At the HSE06@PBE level, a sheet of WMoS2Se2 in Cm (2 layers) shows a calculated smallest valence-to-conduction band gap at the same k-point of 1.557 eV. In experiments on WMoS2Se2 (alloy, P63/mmc), the optical gap is 1.74 eV (nanostructure, UV-Vis absorbance).

According to DFT-r2SCAN, the (001) surface of iridium palladium nickel germanide (IrPd2NiGe2) in P-4m2, tetragonal (slab thickness = 6.4 Å) has a N(E) within ~0.2 eV of EF of 0.591 states/eV per atom.

According to PBE+D2, a nanosheet of SbVC2 in R3m, rhombohedral (2-layer stack) (remark: doubtful) has an ionisation energy of 5.7 eV.

At the PET-OMat-S (machine-learned potential) level, Mn replacing Si (Mn_{Si}) in zinc-blende Si0.5Ge0.5 (1-in-27 replacement) shows a substitutional energy of 1.8 eV.

At the LAK level, the Co-Au compound CoAu in P4/mmm, tetragonal shows a N(E) within ~0.4 eV of EF of 0.517 states/eV per atom, a spin polarization near EF of -54.21 % and a maximum site-projected spin moment of 2.118 Bohr magnetons.

According to r2SCAN+D3(BJ), the (100) surface of ordered Sn0.5Si0.5O2 in I-4, tetragonal (slab thickness = 5.3 Å) (remark: doubtful: it includes the strain energy of another functional's geometry) has a surface energy σ of 0.7 J/m^2.

At the AM05 level, Sn substituting for In (site 2 of 4) in In7As4Sb3 in P1 (1 in 14) (remark: doubtful: it includes the strain energy of another functional's geometry) shows a substitutional energy of 0.6 eV.

According to DFT-PBE, Sn replacing Ga (Sn_{Ga}) in Hf-Zr-Au-Ga compound HfZrAuGa3 in R3m, rhombohedral (1-in-12 replacement) has an a-axis length of 5.360 Å, a c lattice constant of 13.06 Å, an average distance from the impurity site to the 6 nearest atoms of 2.783 Å and a lattice volume change on a per-atom basis of 1.872 %.

At the MACE-MPA-0 (machine-learned potential) level, a neutral P-on-B antisite defect (P_{B}) in BP in I-4m2, tetragonal (32-atom supercell at +1.5% equibiaxial strain parallel to (001), B-rich growth conditions) shows a formation enthalpy of 2.7 eV.

At the DFT-PBE level, Fe replacing Pt (Fe_{Pt}) in L10 PtPd (-0.75% equibiaxial strain parallel to (001), Fe doping level 12.5%) shows a net magnetic moment of the simulation cell (spin only) of 6.273 Bohr magnetons and a maximum site-projected spin moment of 3.288 Bohr magnetons.

At the PBE0@PBE level, the (110) surface of barium zinc fluoride (BaZnF4) in Cmc2_1, orthorhombic (slab thickness = 4.0 Å) shows a calculated bandgap energy of 8.1 eV.

According to DFT-PBEsol, the (001) surface of rock-salt ZrN in Fm-3m (18.2 Å film) has an electron work function of 2.3 eV. Measurements on ZrN (Fm-3m) find a work function of 3.9 eV.